When BiScS$_3$ (space group No. 161) (P = 0.5 GPa) is calculated with PBEsol, the lattice constant a is 6.754 Å, the lattice constant c is 17.57 Å, the density is 5.026 g/cm³, the mean distance to the nearest neighbour is 2.579 Å and the mean distance from the Sc site to its 6 nearest neighbours is 2.560 Å.
Experiment gives unstrained In6WO12 (R-3) a volume of 12.19 Å³/atom (diffraction). We ran r2SCAN on In$_6$WO$_{12}$ (space group No. 148) (-1% [1-100] uniaxial strain) and found that its volume is 12 Å³ per atom.
When Na$_2$CaSnO$_4$ (space group No. 12) (under biaxial strain of -1.6% in the (010) plane) is calculated with PET-OMAD-S (machine-learned potential), the volume is 12 Å³ per atom.
As measured, TaVO5 (Pnma) has a volume of 16.19 Å³/atom (diffraction). When TaVO$_5$ (space group No. 65) is calculated with r2SCAN+rVV10, the volume is 17 Å³ per atom.
When cristobalite-like BPO$_4$ is calculated with PBEsol, the shear modulus (Hill average) is 59.75 GPa, the Young's modulus (Hill average) is 132.7 GPa, the elastic constant C11 is 145.0 GPa, the elastic constant C12 is -37.97 GPa and the elastic constant C13 is 43.64 GPa.
We ran HSEsol on In$_2$GaAs$_3$ (space group No. 44) (lattice parameters set to In$_2$GaP$_3$ values) and found that its calculated smallest direct gap is 0.952 eV.
Measurements on Ag (Fm-3m) find a volume of 17.06 Å³/atom (diffraction). When Ag (space group No. 225) is calculated with EAM (force field), the volume is 17 Å³ per atom.
When NaLaSn$_2$O$_6$ (space group No. 25) is calculated with MACE-MPA-0 (machine-learned potential), the bulk modulus is 145 GPa.